Computed values

formula & space group & expt. & theory & result \\
\hline
hexagonal perovskite Ba$_5$Nb$_4$O$_{15}$ & - & - & DFT-PBEsol & optical dielectric constant 5.14 \\
Cd$_4$As$_2$I$_3$ & Pa$\bar{3}$ & volume 30.46 Å³/atom (diffraction) & HSEsol & average volume per atom 30.3 Å^3/atom \\
intermetallic NbIr & P4/mmm & volume 15.65 Å³/atom (diffraction) & vdW-DF3-opt2 & average volume per atom 15.8 Å^3/atom \\
NaBH4 & P42/nmc & bulk modulus 22.2 GPa (tetragonal) & HSEsol & B$_0$ 22 GPa \\